DFT results

Task: estimate the HSE06 hybrid DFT result for the AgCd2GaSe4(010) surface (No. 8) (6.3 Å thick layer).
Answer: calculated direct band gap 2.224 eV
Experimentally, bulk AgCd2GaSe4 (Pmn21) has a band gap of 1.7 eV (293 K, optical absorption edge).